Computed values

AgPdY2 (Fm-3m, No. 225)
functional: HSE06 hybrid DFT
theoretical band-gap energy: 0.00 eV

AsCuGeTe (R3m, No. 160)
functional: PET-OMat-S (machine-learned potential)
V/N: 25.4 Å^3/atom

fergusonite lutetium niobate
functional: DFT (PBEsol)
hole effective mass mh* harmonically averaged over directions: 1.756 m₀

LaYMnRh2 (Pmmm), 1 + 1 superlattice
functional: BEEF-vdW
average DOS within approximately ±0.4 eV of the Fermi level: 0.821 states/eV per atom
spin polarisation of the electronic states near the Fermi level: -26.87 %
largest on-site spin moment: 3.693 μ_B

B2 InRh
functional: DFT-LDA
V/N: 15.8 Å^3/atom
expt.: volume = 16.32 Å³/atom (diffraction)

ReAlSi (P4/nmm)
functional: BLYP
remark: doubtful
hole effective mass mh* harmonically averaged over directions: 0.305 m₀

Co2CuIn4Ni (Pmm2, No. 25)
functional: HSE06 hybrid DFT
average DOS within approximately ±0.4 eV of the Fermi level: 0.265 states/eV per atom
spin polarisation of the electronic states near the Fermi level: -31.46 %
largest on-site spin moment: 1.860 μ_B

MgZnSe2 (P-421m), 2 + 2 superlattice
functional: DFT (PBEsol)
hole effective mass mh* harmonically averaged over directions: 0.533 m₀

SnSe2 (I-42d)
functional: PBEsol+D3(BJ)
remark: doubtful: it relaxed to a cell whose proportions differ from the given one's by over 8%
V/N: 27.4 Å^3/atom
expt.: SnSe2 (P-3m1): volume = 25.74 Å³/atom (diffraction)

CsRbMg2Sb2 (P4mm)
functional: HSEsol
elastic tensor component C33: 27.19 GPa
elastic tensor component C44: 8.56 GPa
Voigt-Reuss-Hill Poisson ratio ν_VRH: 0.240
polycrystalline longitudinal elastic wave velocity vl: 3.068 km s⁻¹
polycrystalline transverse sound velocity: 1.794 km s⁻¹
elastic Debye temperature θD: 182.2 K

A15 V3Sn (Pm-3n)
functional: SevenNet-0 (machine-learned potential)
heat of formation: -0.06 eV/atom
expt.: formation enthalpy = -66.9 kJ/mol (cubic, 298 K)

ordered Ta0.5Nb0.5S2 (P-3m1, No. 164), 2/2 superlattice
functional: r2SCAN+D3(BJ)
V/N: 19.2 Å^3/atom

HNbS2, 2D sheet
functional: HSE03
conduction band minimum below the vacuum level: 4.03 eV

Zn2SiGeP2Sb2 (P1), 2 + 2 superlattice
functional: MACE-MPA-0 (machine-learned potential)
V/N: 23.8 Å^3/atom

Co2Cr2GeSi (P-6m2, No. 187), 3/3 superlattice
functional: LAK
remark: doubtful: it includes the strain energy of another functional's geometry
heat of formation: 0.08 eV/atom

Ag2Sb2TeSe (Pmc21), 1 + 1 superlattice
functional: r2SCAN meta-GGA
average DOS within approximately ±0.4 eV of the Fermi level: 0.094 states/eV per atom

Au2Cu (Cmcm)
functional: DFT (PBEsol)
remark: doubtful
b-axis lattice constant: 12.18 Å
c-axis length: 4.111 Å

Sr3Pb3Sn2O2 (R-3m), 1 + 1 superlattice
functional: HISS
theoretical band-gap energy: 0.00 eV

L21 Co2FeGe
functional: BLYP
average DOS within approximately ±0.4 eV of the Fermi level: 1.196 states/eV per atom
spin polarisation of the electronic states near the Fermi level: -67.45 %
largest on-site spin moment: 2.738 μ_B

CdN3TaZn (Cm, No. 8), 2/2 superlattice
functional: HSE06 hybrid DFT
theoretical band-gap energy: 2.66 eV

CrP (chromium phosphide) (P6_3/mmc, No. 194)
functional: HSEsol
V/N: 11.5 Å^3/atom
expt.: CrP (Pnma): volume = 12.47 Å³/atom (diffraction)

Ca4CdSn2 (R-3m, No. 166)
functional: DFT (PBEsol)
heat of formation: -0.61 eV/atom

1T-hafnium disulfide
functional: HSE06+D3
average electron effective mass: 0.59 m₀

BaAu2Al2 (P4/nmm)
functional: MACE-MPA-0 (machine-learned potential)
elastic tensor component C44: 30.73 GPa
highest phonon frequency at q = 0 for the cell used in the calculation: 236.5 cm⁻¹
Voigt-Reuss-Hill Poisson ratio ν_VRH: 0.307
polycrystalline longitudinal elastic wave velocity vl: 3.408 km s⁻¹
polycrystalline transverse sound velocity: 1.799 km s⁻¹
elastic Debye temperature θD: 209.6 K